DFT results

1. SnGeSi2O8 (space group P2/m): SevenNet-l3i5 (machine-learned potential) lowest Γ-point phonon frequency excluding acoustic modes (imaginary reported as negative) 149.3 cm⁻¹
2. Cd2MgSe3 (space group P3m1), uniaxial strain ∥ [1-100]: +4.5%: DFT (PBEsol) electron band mass 0.09 m₀
3. CsNa2 (space group P63/mmc): PW91 D(E) averaged from about 0.4 eV below to about 0.4 eV above E_F 0.580 states/eV per atom
4. Lu4CoNi2Ge12 (space group Pmm2): DFT (PBE) net magnetization 0.00 μB/atom
5. NbTi2W3N6 (space group P3m1), under 7.5 GPa pressure: DFT (PBEsol) V/N 9.7 Å³ per atom
6. LuGaPAs (space group Pmm2), +0.8% biaxial strain in the (010) plane: DFT (PBE) V/N 27.0 Å³ per atom
7. LaFeGa2O6 (space group I-42m): DFT (PBEsol) net magnetization 0.50 μB/atom
8. PtNi2Cu4 (space group R3m), uniaxial strain ∥ [0001]: -1%: DFT (PBE) D(E) averaged from about 0.2 eV below to about 0.2 eV above E_F 0.672 states/eV per atom, energy relative to the unstrained structure 0.999 meV/atom, σ_uniaxial (tensile > 0) -2.423 GPa
9. MnCo6 (space group Cmcm): DFT-LDA (remark: doubtful) D(E) averaged from about 0.4 eV below to about 0.4 eV above E_F 1.487 states/eV per atom, spin polarization near the Fermi level -17.58 %, largest local magnetic moment (spin contribution) 1.192 μB
10. ordered In0.5Ga0.5Te (space group P-6m2): r2SCANh theoretical minimum vertical band gap 1.161 eV
11. K2ZnSiSe4 (space group I-4): HSE06@PBE theoretical minimum vertical band gap 3.071 eV
12. RbGaH4 (space group I-4m2): DFT (PBEsol) theoretical minimum vertical band gap 3.681 eV
13. SnNiTe2 (space group R-3m): DFT (PBE) D(E) averaged from about 0.2 eV below to about 0.2 eV above E_F 0.646 states/eV per atom, mean magnitude of the group velocity on the Fermi surface 7.273 10⁵ m/s
14. In4TeSe2S, ultrathin sheet: DFT (PBE) (remark: doubtful) valence band maximum below the vacuum level 5.72 eV
15. ordered In0.5Al0.5N (space group R-3m), (0001)-plane biaxial strain: +0.5%: DFT (PBEsol) lowest Γ-point phonon frequency excluding acoustic modes (imaginary reported as negative) 183.4 cm⁻¹, direction-averaged optical dielectric constant 7.410
16. delafossite ScCuO2 (space group R-3m), +2.25% shear strain between [11-20] and [1-100]: r2SCAN+D3(BJ) theoretical minimum vertical band gap 2.450 eV; vs experiment: unstrained ScCuO2 (3-layer polytype, R-3m): optical gap = 3.88 eV (powder, UV-vis absorption spectra)
17. Sb2Te3 (space group R-3m), under 2 GPa pressure: HSEsol theoretical band gap E_g 0.00 eV; vs experiment: Sb2Te3 (tetradymite, R-3m) at ambient pressure: band gap = 0.3 eV (298 K)
18. ordered Ge0.5Si0.5O2 (space group Cmmm), uniaxial strain ∥ [001]: +1.2%: DFT (PBEsol) V/N 8.6 Å³ per atom
19. B1 HfN: rev-vdW-DF2 D(E) averaged from about 0.2 eV below to about 0.2 eV above E_F 0.310 states/eV per atom, mean magnitude of the group velocity on the Fermi surface 10.73 10⁵ m/s
20. wurtzite InAs (space group P63mc): PBEsol+D3(BJ) V/N 27.7 Å³ per atom; vs experiment: InAs (F-43m): volume = 27.79 Å³/atom (diffraction)
21. MnCo3 (space group P4/mmm), (001)-plane biaxial strain: +2%: DFT (PBE) V/N 11.7 Å³ per atom
22. SrSnO3 (space group Imma), (001)-plane biaxial strain: -1.5%: rigid-ion Morse (force field) lowest Γ-point phonon frequency excluding acoustic modes (imaginary reported as negative) 52.15 cm⁻¹
23. RuBN2 (space group P-6m2): DFT-LDA (remark: doubtful: it relaxed to a cell whose proportions differ from the given one's by over 8%) DOS at E_F 0.396 states/eV per atom, mean magnitude of the group velocity on the Fermi surface 4.290 10⁵ m/s
24. 3R-TaSe2 (space group R3m), started as R3m (form 1): PBE+D3(BJ) V/N 21.2 Å³ per atom; vs experiment: TaSe2 (P63/mmc): volume = 21.67 Å³/atom (diffraction)
25. Ba2ZnBi2 (space group Ibam): PET-MAD-S 1.6 (machine-learned potential) V/N 38.1 Å³ per atom; vs experiment: volume = 36.96 Å³/atom (200 K, diffraction)
26. TiNbO4 (space group I-4m2): DFT (PBEsol) D(E) averaged from about 0.2 eV below to about 0.2 eV above E_F 0.610 states/eV per atom, spin polarization near the Fermi level 67.91 %, largest local magnetic moment (spin contribution) 0.344 μB
27. Cd3Zn3S4Se2 (space group P3m1): DFT (PBE) electron band mass 0.11 m₀
28. PdPtGeSi (space group Pm): DFT (PBEsol) V/N 15.4 Å³ per atom
29. AlB2-type NbB2 (space group P6/mmm), (0001)-plane biaxial strain: -1.2%: optB88-vdW lowest Γ-point phonon frequency excluding acoustic modes (imaginary reported as negative) 402.4 cm⁻¹
30. ScAl3O6 (space group R3): DFT (r2SCAN) directionally averaged hole effective mass (harmonic mean) 1.201 m₀
31. TaNb5N6 (space group Cm): SCAN D(E) averaged from about 0.4 eV below to about 0.4 eV above E_F 0.180 states/eV per atom
32. NiAg (space group R-3m): DFT (PBE) lattice parameter a 2.741 Å, length of lattice vector c 13.22 Å, crystal density 9.652 g/cm^3, average nearest-neighbour interatomic distance 2.712 Å, smallest first-neighbour distance of silver 2.712 Å, longest Ag bond length in the first coordination shell 2.741 Å